Computed values

## monoclinic ordered In0.5Ga0.5Te (No. 10)
SevenNet-l3i5 (machine-learned potential) results
volume: 29.0 Å³ per atom

## orthorhombic Al3N2P (No. 44)
DFT-PBE results
volume: 13.3 Å³ per atom

## ZrTiN2 (P4/mmm)
PET-OMat-S (machine-learned potential) results
volume: 11.0 Å³ per atom

## orthorhombic ordered Cs0.5Rb0.5O (No. 59)
MACE-MPA-0 (machine-learned potential) results
volume: 25.9 Å³ per atom

## tetragonal IrCuAl4 (No. 97)
DFT-PBE results
volume: 15.4 Å³ per atom

## MnRhP4 (P2/m)
DFT-r2SCAN results
volume: 13.8 Å³ per atom

## BaSrF2Cl2 (Imma)
DFT (LDA) results
volume: 20.3 Å³ per atom

## orthorhombic NiZnAs2Te2 (No. 31)
DFT (LDA) results
volume: 24.0 Å³ per atom

## K3B2Ta3O12 (P-62m)
DFT-PBEsol results
volume: 13.1 Å³ per atom
lab value: volume = 13.02 Å³/atom (diffraction)

## orthorhombic ordered Sr0.5Ca0.5CO3 (No. 26)
DFT-r2SCAN results
volume: 12.4 Å³ per atom
lab value: volume = 12.24 Å³/atom (diffraction)

## orthorhombic SiSe2 (No. 72)
optB88-vdW results
volume: 28.3 Å³ per atom
lab value: volume = 28.28 Å³/atom (diffraction)

## ZrTiO4 (Pmn21)
MACE-MPA-0+D3(BJ) (machine-learned potential) results
volume: 19.3 Å³ per atom